Computed values

We ran DFT (PBEsol) on Sn3Ge5 (P-43m) and found that its V/N is 27.2 A^3/atom.
When LiLa2NbO6 (P21/c) (-1% biaxial strain in the (001) plane) is calculated with MACE-MPA-0 (machine-learned potential), the V/N is 13.2 A^3/atom.
When Al5As2Sb3 (R-3m) is calculated with optB86b-vdW, the V/N is 21.6 A^3/atom.
When MoW5Co2 (P-4m2) is calculated with EAM (force field), the V/N is 15.6 A^3/atom.
When TiSeTe (C2/m) is calculated with rVV10, the V/N is 25.4 A^3/atom.
We ran hybrid DFT (HSE06) on SnSi7 (Cm) (under biaxial strain of +0.8% in the (001) plane) and found that its V/N is 21.9 A^3/atom.
We ran rev-vdW-DF2 on hexagonal Mg3BN3 (under biaxial strain of -0.75% in the (0001) plane) and found that its V/N is 12.6 A^3/atom. As measured, unstrained Mg3BN3 (P63/mmc) has a volume of 12.46 Å³/atom (diffraction).
When ScHfS (P4/nmm) is calculated with DFT (r2SCAN), the V/N is 19.7 A^3/atom.